formula & symmetry & case & method & remark & result & measured \\
\hline
rhombohedral S₂W & - & atomically thin sheet, 1-layer-thick film & PBE+D3(BJ) & - & calculated VBM–CBM gap 1.93 eV & S2W (R3m): optical gap = 2.12 eV (nanostructure, 1 layer, 12 K, reflection contrast) \\
CuGaI₄ & I4̄, No. 82 & neutral antisite Ga on the Cu sublattice (Ga_Cu), 30 atoms/cell & PBEsol+D3(BJ) & - & calculated maximum gap around the Fermi energy 1.484 eV; calculated HOMO-LUMO gap 1.484 eV & - \\
Al₂GaN₄Y & P3m1, No. 156 & neutral missing N atom (V_N) (next to 3 Al and 1 Ga), 32-atom supercell, referenced to the pure elements & MACE-MPA-0+D3(BJ) (machine-learned potential) & - & formation energy E_f 4.48 eV & - \\
MgPbO2 & P4mm & sheet, 4 layers & HSE06@PBE & doubtful & ionization energy 5.10 eV & - \\